Rh-Ga compound RhGa (space group P2₁3) | PET-MAD-S 1.6 (machine-learned potential) | enthalpy of formation -0.66 eV per atom; vs lab value: RhGa (Pm-3m): formation enthalpy -146.4 kJ/mol (powder, high-temperature direct synthesis calorimetry)
VHf₄SSe₉ (space group P3m1) | rev-vdW-DF2 (remark: doubtful: it includes the strain energy of another functional's geometry) | enthalpy of formation -1.21 eV per atom
Sc-Li-Sn compound ScLi₄Sn (space group F4̄3m) | RPA@r²SCAN | enthalpy of formation -0.13 eV per atom
Hg₄MgSSe₄ (space group R3m) | PET-OMat-S (machine-learned potential) | enthalpy of formation -0.38 eV per atom
MnCu3Al2 (space group P4/mmm) | MACE-MPA-0 (machine-learned potential) (remark: not the ground state) | enthalpy of formation -0.10 eV per atom
YSc2Al2N5 (space group R3m) | LAK | enthalpy of formation -1.59 eV per atom
SnGeP2 (space group I-42d) | r²SCAN-L | enthalpy of formation 0.17 eV per atom
Ag-Au-In compound AgAu₆In₂ (space group C2/m) | HSE (remark: doubtful: it includes the strain energy of another functional's geometry) | enthalpy of formation -0.14 eV per atom